DFT results

Formula & Symmetry & Case & measured & Functional & Remark & Result \\
\hline
1T-Se$_2$Sn & P-3m1 & freestanding sheet, 4 layers thick & Se2Sn (P-3m1): band gap = 1.0 eV (n-type) & HSE06@PBE & - & theoretical band gap 1.14 eV \\
As$_6$In$_7$Sb & I-4m2 & neutral indium-site vacancy (site 4 of 4), 28-site supercell, all Δμ = 0 relative to the elemental phases & - & r2SCAN & - & E$_f$ 2.88 eV \\
palladium nickel germanide PdNiGe$_2$ & Pmn2$_1$ & (100) surface, 7.0 Å thick film & - & PBEsol & - & specific surface energy 1.50 J/m² \\
(0001) hexagonal close-packed Ge surface & - & 12.5 Å thick film & Ge (Fd-3m): surface energy = 1.06 J/m² ({111} implied) & PBEsol & - & specific surface energy 0.61 J/m² \\
GeHfScSi & Pmn2$_1$ & - & - & PBEsol & - & cell volume per atom 17.6 Å³ per atom \\
hafnium titanium oxide HfTiO$_4$ & P2$_1$/m & (010) surface, 3.6 Å thick film & - & PBE & - & specific surface energy 0.43 J/m² \\
scandium indium nitride Sc$_3$InN$_4$ & P4/mmm & (110) surface, 6.8 Å thick film & - & r2SCAN+D3(BJ)-ATM & - & ionisation energy 4.02 eV \\
Nb-Ru-Pt compound Nb$_2$RuPt & P4/mmm & neutral ruthenium-on-niobium antisite, periodic cell with 32 atoms & - & PBEsol & - & electronic DOS in a window of about ±0.4 eV centered on the Fermi energy 0.771 states/eV per atom \\
B11 AgZr & P4/nmm & - & volume = 19.85 Å³/atom (diffraction) & PBEsol & - & cell volume per atom 19.4 Å³ per atom \\
SSe$_3$Sn$_3$Te$_2$ & - & freestanding sheet & - & LDA & doubtful & ionisation energy 5.61 eV \\
hafnium titanium carbide HfTiC$_2$ & R-3m & - & - & r2SCAN & - & unit-cell parameter a 3.182 angstrom; c-axis lattice parameter 15.51 angstrom \\
Cu-Sn compound CuSn$_4$ & Ccce & - & - & PBE & - & electronic DOS in a window of about ±0.4 eV centered on the Fermi energy 0.427 states/eV per atom \\
cobalt copper silicide CoCuSi$_2$ & - & film with its surfaces parallel to the (010) planes, thickness ≈ 12 Å, indices referred to the ordered cell, Pd substituted for the outermost Cu & - & PBE & - & electronic DOS in a window of about ±0.2 eV centered on the Fermi energy 0.419 states/eV per atom \\
SSe$_3$W$_2$ & Pmn2$_1$ & freestanding sheet, 2 layers thick & - & HSE06@PBE & doubtful & ionisation energy 5.49 eV \\
Ba$_2$CaO$_{12}$PbZr$_4$ & I4/mmm & - & - & PBE & doubtful: it includes the strain energy of another functional's geometry & ΔH$_{mix}$ relative to BaPbZr$_2$O$_6$ (P4/mmm) and BaCaZr$_2$O$_6$ (P4/mmm) 0.510 meV/atom \\
iridium platinum silicide IrPtSi$_2$ & Pmc2$_1$ & (010) surface, 12.0 Å thick film & - & PBEsol & doubtful & electronic DOS in a window of about ±0.2 eV centered on the Fermi energy 0.197 states/eV per atom \\